Relaxed structures from a DFT study of interstitial Cl in Bi2Se3 (R-3m)

They can include metastable forms and reference structures, such as a clean host or a free molecule. Learned potentials proposed many of the starting structures, and made any amorphous part.

A periodic cell (Bi38ClSe57, charge +1), relaxed in r2SCAN+rVV10:
96
Lattice="-4.1447 9.5717 -9.76 -14.5063 3.5894 0 -4.1447 11.9646 9.76" pbc="T T T"
Bi -16.526 12.03 -7.853
Bi -12.45 12.004 -7.884
Bi -8.371 12.002 -7.912
Se -4.125 7.261 -6.409
Se -6.251 10.73 -6.405
Se -10.42 10.814 -6.371
Se -14.486 10.821 -6.304
Se -16.592 14.347 -6.291
Se -8.321 14.314 -6.295
Se -12.4 14.355 -6.29
Bi -6.218 8.514 -4.347
Se -8.562 9.827 -3.585
Se -18.395 13.381 -3.558
Se -10.331 6.049 -3.498
Se -16.547 9.593 -3.474
Se -12.443 16.72 -3.486
Se -8.28 16.722 -3.481
Se -12.381 9.579 -3.397
Se -14.506 13.127 -3.392
Se -10.343 13.158 -3.416
Se -6.215 13.159 -3.432
Se -16.573 16.743 -3.399
Cl -6.169 7.198 -2.104
Bi -8.28 4.722 -2.027
Bi -4.08 4.697 -2.046
Bi -12.431 19.12 -1.975
Bi -8.284 19.132 -1.976
Bi -10.271 8.335 -1.902
Bi -14.478 8.392 -1.906
Bi -12.43 11.98 -1.891
Bi -14.498 15.533 -1.896
Bi -10.37 15.535 -1.941
Bi -6.218 15.555 -1.904
Bi -16.586 19.134 -1.931
Bi -16.621 11.919 -1.834
Bi -8.225 12.013 -1.831
Bi -18.67 15.571 -1.818
Se -10.297 3.65 -0.147
Se -6.203 3.593 -0.058
Se -2.156 3.626 -0.108
Se -12.457 21.551 -0.078
Se -12.445 7.179 -0.006
Se -14.508 10.769 0.023
Se -6.208 10.76 0.043
Se -16.562 14.354 0.032
Se -8.305 14.383 0.04
Se -14.48 17.949 0.013
Se -10.367 17.944 -0.048
Se -18.652 17.978 0.026
Se -20.744 21.534 0.019
Se -16.582 21.568 -0.039
Se -8.386 7.163 0.136
Se -10.339 10.85 0.133
Se -12.402 14.381 0.056
Se -3.971 7.115 0.193
Bi -10.377 20.348 1.632
Bi -14.595 20.384 1.849
Bi -10.272 6.03 1.901
Bi -6.206 5.986 1.888
Bi -4.133 9.524 1.912
Bi -10.355 12.957 1.939
Bi -14.52 13.144 1.938
Bi -6.215 13.071 1.883
Bi -16.625 16.75 1.944
Bi -12.508 16.768 1.872
Bi -8.205 16.771 1.891
Bi -14.405 5.988 1.953
Bi -12.47 9.486 2.013
Bi -8.252 9.498 1.952
Bi -16.609 9.582 1.951
Bi -18.677 20.351 1.956
Se -12.44 19.235 3.331
Se -6.18 8.328 3.489
Se -10.339 8.358 3.512
Se -12.442 11.909 3.493
Se -8.262 11.925 3.491
Se -16.555 11.965 3.509
Se -18.643 15.555 3.48
Se -14.511 15.576 3.462
Se -6.21 15.597 3.465
Se -16.573 19.176 3.468
Se -14.407 8.266 3.564
Se -10.345 15.71 3.631
Se -10.369 17.127 5.532
Se -14.513 10.741 6.292
Se -10.383 10.754 6.269
Se -6.204 10.75 6.261
Se -12.522 14.317 6.29
Se -8.209 14.275 6.271
Se -16.576 14.37 6.251
Se -18.636 17.99 6.259
Bi -14.546 13.142 7.833
Bi -10.37 13.13 7.807
Bi -6.153 13.15 7.813
Bi -16.58 16.763 7.785
Se -18.581 15.556 9.706

A periodic cell (Bi20ClSe30, charge +1), relaxed in HSE06 with forces of up to 0.11 eV/Å left:
51
Lattice="-10.3616 3.5894 0 -4.1447 -4.7858 -9.76 -6.217 -5.9823 9.76" pbc="T T T"
Bi -12.535 -2.182 -8.156
Bi -8.043 -2.258 -7.906
Se -6.064 -3.53 -6.378
Se -12.409 0.017 -6.372
Se -14.44 -3.717 -6.234
Cl -9.377 -3.697 -6.083
Se -12.033 -3.763 -6.044
Se -6.197 -1.2 -3.459
Se -16.54 -4.709 -3.441
Se -14.482 -1.208 -3.43
Se -10.364 -1.23 -3.448
Se -12.423 -4.895 -3.283
Se -8.224 -4.832 -3.347
Bi -18.653 -5.938 -1.984
Bi -10.379 1.187 -1.955
Bi -14.516 -5.99 -1.859
Bi -6.164 -5.997 -1.876
Bi -12.418 -2.39 -1.878
Bi -8.284 -2.352 -1.906
Bi -4.123 -2.384 -1.944
Bi -10.255 -5.996 -1.837
Se -12.407 -7.179 -0.023
Se -8.177 -7.236 -0.022
Se -14.45 -3.596 0.048
Se -10.315 -3.617 -0.01
Se -12.391 0.008 0.008
Se -8.296 0.009 -0.033
Se -16.574 -7.219 0.067
Se -6.198 -3.422 0.126
Se -4.088 0.005 0.054
Bi -2.192 -1.083 1.773
Bi -10.266 -8.316 1.901
Bi -8.25 -4.841 1.937
Bi -12.374 -4.734 1.937
Bi -14.478 -1.17 1.937
Bi -10.356 -1.229 1.899
Bi -16.489 -4.759 1.954
Bi -6.34 -1.237 1.965
Se -4.136 -2.358 3.394
Se -10.316 -5.981 3.474
Se -6.162 -5.966 3.484
Se -14.399 -5.94 3.484
Se -8.308 -2.518 3.453
Se -12.401 -2.365 3.462
Se -8.301 -7.214 6.258
Se -14.488 -3.612 6.274
Se -6.186 -3.579 6.27
Se -10.452 -3.518 6.269
Bi -8.301 -4.766 7.721
Bi -12.468 -4.761 7.769
Se -6.359 -5.881 9.587

A periodic cell (Bi20ClSe30, net moment 1 μB), relaxed in HSE06:
51
Lattice="-10.3616 3.5894 0 -4.1447 -4.7858 -9.76 -6.217 -5.9823 9.76" pbc="T T T"
Bi -8.415 -2.425 -7.939
Bi -12.528 -2.345 -7.923
Se -14.568 -3.555 -6.376
Se -10.531 -3.531 -6.413
Se -12.304 0.056 -6.396
Se -7.38 -4.306 -6.183
Cl -5.193 -2.832 -5.849
Se -16.561 -4.788 -3.513
Se -12.409 -4.849 -3.515
Se -14.474 -1.266 -3.507
Se -10.339 -1.189 -3.505
Se -6.297 -1.139 -3.42
Se -8.337 -4.837 -3.303
Bi -18.669 -5.968 -2.006
Bi -14.491 -6.01 -1.999
Bi -6.129 -6.014 -1.962
Bi -12.405 -2.422 -1.996
Bi -4.151 -2.389 -2.023
Bi -10.387 1.23 -2.017
Bi -10.404 -6.006 -1.872
Bi -8.319 -2.355 -1.884
Se -16.631 -7.137 -0.063
Se -8.181 -7.143 -0.065
Se -14.43 -3.678 -0.113
Se -6.14 -3.52 -0.102
Se -12.437 -0.069 -0.134
Se -4.168 -0.002 -0.137
Se -12.467 -7.253 0.016
Se -10.372 -3.588 -0.012
Se -8.297 0.014 0
Bi -10.091 -8.21 1.76
Bi -8.199 -4.69 1.823
Bi -14.503 -1.292 1.826
Bi -2.169 -1.321 1.784
Bi -6.248 -1.172 1.814
Bi -16.47 -4.821 1.877
Bi -12.393 -4.819 1.873
Bi -10.39 -1.186 1.873
Se -10.187 -5.857 3.332
Se -4.165 -2.554 3.309
Se -14.455 -6.029 3.418
Se -6.197 -5.974 3.385
Se -12.444 -2.412 3.4
Se -8.269 -2.343 3.383
Se -8.264 -7.176 6.214
Se -14.535 -3.563 6.232
Se -10.401 -3.622 6.227
Se -6.226 -3.55 6.262
Bi -8.297 -4.781 7.77
Bi -12.451 -4.738 7.8
Se -6.284 -5.916 9.676

A periodic cell (Bi20ClSe30, charge -1), relaxed in HSE06 with forces of up to 0.12 eV/Å left:
51
Lattice="-10.3616 3.5894 0 -4.1447 -4.7858 -9.76 -6.217 -5.9823 9.76" pbc="T T T"
Se -14.298 -1.279 -9.592
Bi -12.444 -2.413 -7.805
Bi -8.285 -2.398 -7.757
Se -14.521 -3.561 -6.272
Se -6.183 -3.581 -6.28
Se -12.445 -0.037 -6.302
Se -10.234 -3.59 -6.185
Se -2.112 -1.614 -3.569
Se -12.457 -4.815 -3.387
Se -6.242 -1.196 -3.369
Se -16.533 -4.759 -3.319
Se -8.3 -4.791 -3.312
Se -14.556 -1.208 -3.335
Se -10.405 -1.212 -3.344
Bi -18.685 -5.969 -1.902
Bi -10.386 -6.011 -1.881
Bi -4.174 -2.379 -1.856
Bi -14.527 -6.014 -1.839
Bi -6.233 -5.977 -1.792
Bi -12.473 -2.409 -1.849
Bi -8.328 -2.381 -1.807
Bi -10.387 1.198 -1.844
Se -8.314 -7.21 0.041
Se -16.566 -7.169 0.061
Se -14.497 -3.587 0.115
Se -10.414 -3.586 0.053
Se -6.272 -3.54 0.058
Se -12.482 -0.014 0.081
Se -8.321 -0.016 0.07
Se -4.314 -0.064 0.185
Se -12.418 -6.907 0.282
Bi -10.37 -8.417 1.918
Bi -8.329 -4.765 1.851
Bi -2.045 -1.168 1.91
Bi -16.607 -4.837 1.971
Bi -12.487 -4.784 2.034
Bi -10.441 -1.196 2.044
Bi -14.496 -1.117 1.988
Bi -6.146 -1.107 1.991
Se -14.566 -5.993 3.544
Se -10.327 -6.008 3.48
Se -6.288 -5.968 3.463
Se -8.411 -2.496 3.533
Se -4.056 -2.29 3.474
Se -12.533 -2.144 3.577
Bi -8.327 -4.761 5.738
Se -10.816 -3.381 6.141
Se -5.813 -3.372 6.074
Se -14.569 -3.627 6.391
Bi -12.46 -4.787 7.923
Cl -8.274 -4.635 8.234

A periodic cell (Bi20ClSe30, charge +1), relaxed in DD-RSH-CAM with forces of up to 0.15 eV/Å left:
51
Lattice="-10.3616 3.5894 0 -4.1447 -4.7858 -9.76 -6.217 -5.9823 9.76" pbc="T T T"
Bi -12.539 -2.184 -8.164
Bi -8.052 -2.261 -7.913
Se -6.073 -3.534 -6.376
Se -12.41 0.016 -6.376
Se -14.438 -3.706 -6.225
Cl -9.377 -3.681 -6.062
Se -12.016 -3.763 -6.044
Se -6.199 -1.205 -3.472
Se -8.228 -4.831 -3.355
Se -16.528 -4.712 -3.447
Se -14.486 -1.216 -3.434
Se -10.363 -1.232 -3.449
Se -12.413 -4.897 -3.287
Bi -18.653 -5.936 -1.996
Bi -10.38 1.189 -1.962
Bi -14.513 -5.991 -1.86
Bi -6.168 -5.992 -1.873
Bi -12.416 -2.391 -1.882
Bi -8.28 -2.356 -1.911
Bi -4.126 -2.385 -1.947
Bi -10.252 -6.006 -1.835
Se -12.404 -7.181 -0.019
Se -8.175 -7.241 -0.013
Se -10.315 -3.614 -0.005
Se -12.394 0.006 0.007
Se -8.295 0.009 -0.035
Se -16.567 -7.212 0.057
Se -14.451 -3.594 0.05
Se -6.199 -3.428 0.122
Se -4.096 0.004 0.052
Bi -2.178 -1.093 1.784
Bi -10.273 -8.316 1.905
Bi -8.247 -4.841 1.939
Bi -12.369 -4.74 1.946
Bi -14.481 -1.165 1.943
Bi -10.354 -1.23 1.901
Bi -16.486 -4.76 1.965
Bi -6.345 -1.22 1.976
Se -4.137 -2.348 3.401
Se -10.314 -5.982 3.487
Se -6.162 -5.964 3.497
Se -14.4 -5.946 3.494
Se -8.309 -2.518 3.46
Se -12.399 -2.363 3.47
Se -8.302 -7.213 6.248
Se -14.491 -3.611 6.259
Se -6.194 -3.579 6.256
Se -10.456 -3.521 6.253
Bi -8.312 -4.761 7.712
Bi -12.467 -4.771 7.766
Se -6.36 -5.878 9.585

A periodic cell (Bi20ClSe30, net moment 1 μB), relaxed in DD-RSH-CAM:
51
Lattice="-10.3616 3.5894 0 -4.1447 -4.7858 -9.76 -6.217 -5.9823 9.76" pbc="T T T"
Bi -8.416 -2.41 -7.938
Bi -12.523 -2.343 -7.923
Se -14.567 -3.548 -6.364
Se -10.531 -3.535 -6.397
Se -12.294 0.06 -6.391
Se -7.394 -4.283 -6.179
Cl -5.161 -2.864 -5.828
Se -16.564 -4.79 -3.525
Se -12.408 -4.845 -3.524
Se -14.472 -1.268 -3.519
Se -10.342 -1.197 -3.514
Se -6.299 -1.149 -3.437
Se -8.334 -4.845 -3.318
Bi -18.67 -5.97 -2.016
Bi -14.499 -6.009 -2.006
Bi -6.128 -6.009 -1.958
Bi -12.407 -2.423 -1.997
Bi -4.15 -2.384 -2.024
Bi -10.387 1.228 -2.017
Bi -10.404 -6.006 -1.875
Bi -8.319 -2.361 -1.889
Se -16.633 -7.134 -0.068
Se -8.18 -7.149 -0.061
Se -14.425 -3.678 -0.109
Se -6.14 -3.526 -0.098
Se -12.438 -0.051 -0.129
Se -4.172 -0.008 -0.135
Se -12.469 -7.254 0.015
Se -10.368 -3.587 -0.003
Se -8.303 0.017 -0.008
Bi -10.095 -8.213 1.763
Bi -8.192 -4.69 1.832
Bi -14.498 -1.286 1.826
Bi -2.169 -1.316 1.784
Bi -6.244 -1.174 1.824
Bi -16.462 -4.817 1.879
Bi -12.388 -4.816 1.877
Bi -10.386 -1.18 1.877
Se -10.186 -5.859 3.344
Se -4.174 -2.545 3.322
Se -14.453 -6.03 3.434
Se -6.188 -5.968 3.399
Se -12.44 -2.407 3.41
Se -8.271 -2.342 3.396
Se -8.271 -7.181 6.199
Se -14.532 -3.568 6.218
Se -10.412 -3.625 6.212
Se -6.237 -3.551 6.249
Bi -8.305 -4.786 7.756
Bi -12.46 -4.745 7.789
Se -6.289 -5.926 9.673

A periodic cell (Bi20ClSe30, charge -1), relaxed in DD-RSH-CAM:
51
Lattice="-10.3616 3.5894 0 -4.1447 -4.7858 -9.76 -6.217 -5.9823 9.76" pbc="T T T"
Se -14.301 -1.278 -9.593
Bi -12.442 -2.415 -7.801
Bi -8.284 -2.396 -7.751
Se -14.52 -3.562 -6.258
Se -6.183 -3.577 -6.264
Se -12.446 -0.038 -6.29
Se -10.237 -3.591 -6.172
Se -2.111 -1.622 -3.574
Se -12.457 -4.816 -3.404
Se -10.404 -1.212 -3.356
Se -6.242 -1.196 -3.384
Se -16.532 -4.757 -3.328
Se -8.303 -4.793 -3.324
Se -14.557 -1.207 -3.349
Bi -18.684 -5.972 -1.904
Bi -10.39 -6.012 -1.883
Bi -12.473 -2.409 -1.855
Bi -4.176 -2.379 -1.858
Bi -14.524 -6.014 -1.841
Bi -6.233 -5.975 -1.795
Bi -8.327 -2.381 -1.813
Bi -10.385 1.197 -1.845
Se -8.313 -7.21 0.041
Se -16.565 -7.17 0.06
Se -14.499 -3.586 0.114
Se -10.414 -3.585 0.051
Se -6.271 -3.539 0.057
Se -12.481 -0.012 0.082
Se -8.323 -0.017 0.069
Se -4.308 -0.06 0.187
Se -12.42 -6.913 0.285
Bi -8.328 -4.765 1.85
Bi -10.371 -8.419 1.919
Bi -2.043 -1.166 1.914
Bi -16.607 -4.84 1.974
Bi -12.489 -4.78 2.037
Bi -10.442 -1.195 2.045
Bi -14.498 -1.115 1.989
Bi -6.148 -1.108 1.992
Se -10.329 -6.007 3.488
Se -6.285 -5.969 3.473
Se -8.407 -2.49 3.543
Se -4.057 -2.288 3.486
Se -14.563 -5.99 3.56
Se -12.535 -2.146 3.588
Bi -8.327 -4.762 5.734
Se -10.823 -3.38 6.133
Se -5.807 -3.371 6.065
Se -14.568 -3.629 6.377
Bi -12.46 -4.788 7.922
Cl -8.273 -4.635 8.232

A periodic cell (Bi20ClSe30, atomic moments summing to 0.7 μB), relaxed in r2SCAN+rVV10:
51
Lattice="-10.3616 3.5894 0 -4.1447 -4.7858 -9.76 -6.217 -5.9823 9.76" pbc="T T T"
Bi -8.422 -2.417 -7.928
Bi -12.533 -2.343 -7.916
Se -10.54 -3.532 -6.371
Se -12.295 0.062 -6.38
Se -14.575 -3.547 -6.337
Se -7.369 -4.281 -6.16
Cl -5.159 -2.836 -5.83
Se -12.402 -4.845 -3.55
Se -16.567 -4.797 -3.543
Se -14.463 -1.266 -3.537
Se -10.342 -1.196 -3.536
Se -6.302 -1.148 -3.455
Se -8.349 -4.847 -3.332
Bi -18.675 -5.971 -2.016
Bi -14.49 -6.008 -2.012
Bi -6.129 -6.01 -1.972
Bi -12.403 -2.426 -2.001
Bi -4.155 -2.387 -2.033
Bi -10.381 1.23 -2.029
Bi -10.415 -6.013 -1.876
Bi -8.319 -2.362 -1.893
Se -16.631 -7.14 -0.062
Se -8.163 -7.14 -0.072
Se -14.427 -3.675 -0.113
Se -6.138 -3.525 -0.098
Se -12.437 -0.055 -0.129
Se -4.173 -0.007 -0.132
Se -12.478 -7.256 0.018
Se -10.373 -3.585 -0.003
Se -8.302 0.018 -0.006
Bi -10.095 -8.212 1.745
Bi -8.191 -4.687 1.832
Bi -14.506 -1.298 1.831
Bi -2.166 -1.313 1.791
Bi -6.249 -1.171 1.832
Bi -16.455 -4.81 1.884
Bi -12.394 -4.821 1.883
Bi -10.385 -1.179 1.885
Se -4.174 -2.55 3.34
Se -6.198 -5.968 3.421
Se -10.186 -5.853 3.358
Se -12.439 -2.408 3.428
Se -8.271 -2.345 3.42
Se -14.45 -6.035 3.458
Se -8.272 -7.18 6.178
Se -14.522 -3.565 6.198
Se -10.409 -3.624 6.196
Se -6.235 -3.556 6.23
Bi -8.303 -4.786 7.754
Bi -12.457 -4.749 7.788
Se -6.288 -5.926 9.677

A periodic cell (Bi20ClSe30, atomic moments summing to 0.7 μB), relaxed in r2SCAN+rVV10:
51
Lattice="-10.3616 3.5894 0 -4.1447 -4.7858 -9.76 -6.217 -5.9823 9.76" pbc="T T T"
Bi -8.42 -2.403 -7.936
Bi -12.535 -2.343 -7.917
Se -10.536 -3.529 -6.375
Se -12.288 0.059 -6.379
Se -14.577 -3.544 -6.335
Se -7.375 -4.256 -6.162
Cl -5.126 -2.871 -5.81
Se -12.402 -4.843 -3.552
Se -16.57 -4.795 -3.547
Se -14.461 -1.277 -3.527
Se -10.342 -1.199 -3.541
Se -6.306 -1.15 -3.466
Se -8.346 -4.853 -3.33
Bi -18.676 -5.97 -2.022
Bi -14.495 -6.01 -2.015
Bi -6.131 -6.011 -1.965
Bi -12.4 -2.431 -2.001
Bi -4.154 -2.383 -2.037
Bi -10.382 1.228 -2.027
Bi -10.417 -6.016 -1.876
Bi -8.321 -2.362 -1.899
Se -16.64 -7.135 -0.072
Se -8.169 -7.146 -0.068
Se -14.424 -3.675 -0.11
Se -6.141 -3.53 -0.098
Se -12.437 -0.045 -0.124
Se -4.174 -0.011 -0.135
Se -12.476 -7.256 0.021
Se -10.371 -3.585 -0.001
Se -8.306 0.019 -0.012
Bi -10.097 -8.216 1.753
Bi -8.195 -4.691 1.838
Bi -14.505 -1.296 1.834
Bi -2.166 -1.299 1.792
Bi -6.245 -1.169 1.837
Bi -16.455 -4.808 1.883
Bi -12.388 -4.816 1.884
Bi -10.381 -1.178 1.889
Se -4.173 -2.545 3.344
Se -6.196 -5.97 3.425
Se -10.192 -5.861 3.366
Se -12.437 -2.406 3.434
Se -8.271 -2.346 3.426
Se -14.449 -6.034 3.46
Se -8.273 -7.177 6.171
Se -14.525 -3.566 6.191
Se -10.409 -3.624 6.19
Se -6.239 -3.554 6.224
Bi -8.305 -4.786 7.749
Bi -12.462 -4.751 7.781
Se -6.291 -5.929 9.675
